formula; space group; method; remark; ΔE_f [eV/atom]; experimental value
Li2ZnOSe; No. 123; DFT (PBE); -; -1.32; -
AgCu7O4; No. 12; PBE+D3(BJ); doubtful: it includes the strain energy of another functional's geometry; -0.29; -
GeZrO4; Pmmn; MACE-MPA-0 (machine-learned potential); doubtful: it relaxed to a cell whose proportions differ from the given one's by over 8%; -2.43; -
zinc metastannate; No. 155; r2SCAN meta-GGA; -; -1.75; -
WMo3S8; Pmm2; rev-vdW-DF2; -; -1.02; -
B2Te5; No. 87; DFT (PBEsol); -; 0.21; -
Hf2ZrSi2N5; No. 139; vdW-DF; doubtful: it includes the strain energy of another functional's geometry; -0.93; -
In6Se7; No. 11; DFT (PBE); -; -0.48; -
Hf3Ti5N8; P-4m2; DFT (PBE); -; -1.73; -
KAgH2O2; Amm2; SevenNet-l3i5 (machine-learned potential); -; -0.83; -
BeAl; No. 166; DFT-LDA; -; 0.27; -
Ga4Sb3As; No. 156; PET-MAD-S 1.6 (machine-learned potential); -; -0.25; -
BaTl2; P63/mmc; MACE-MPA-0 (machine-learned potential); -; -0.38; -
Mn2Co4SnSb; R-3m; DFT-LDA; -; -0.04; -
Ca2Y2CP2; No. 187; PET-MAD-S 1.6 (machine-learned potential); -; -0.81; -
Ru2PtNi; No. 47; DFT-LDA; doubtful: it includes the strain energy of another functional's geometry; 0.14; -
A15 triniobium aluminide; No. 223; WC; -; -0.18; formation enthalpy -77 kJ/mol (powder, 298 K, Knudsen effusion vapour pressure)
Co2WMoO8; No. 3; DFT (PBE); -; -1.63; -
Nb3AsP2; C2; PET-OMat-S (machine-learned potential); -; -0.87; -
W6Mo; No. 69; PET-OMat-S (machine-learned potential); -; 0.00; -
In8P7Sb; Cm; PET-OMat-S (machine-learned potential); -; -0.19; -
TiSi; F-43m; DFT-LDA; -; 0.70; TiSi (orthorhombic, Pnma): formation enthalpy -39.2 kcal/mol, or -0.85 eV/atom
TiPtAl2; No. 26; PET-OMat-S (machine-learned potential); -; -0.61; -
Ag2In2Bi; No. 156; PET-OMat-S (machine-learned potential); -; 0.05; -
titanium orthosilicate; No. 65; DFT (PBEsol); -; -2.86; -
Ta2CrSi6; C222; DFT (PBE); -; -0.37; -
Sc2Bi2Se3; R-3m; PBE+D3(BJ); -; -0.55; -
BeTm2Co2Zn; No. 11; DFT (PBE); -; -0.26; -
HfVO4; Cmmm; DFT (PBEsol); -; -2.95; -
Ti2HfCN2; No. 139; PET-OMat-S (machine-learned potential); -; -1.47; -
BaSrFeF6; No. 41; PBE+U; -; -3.65; -
Zn4SSe2Te; Pmm2; DFT (PBEsol); -; -0.61; -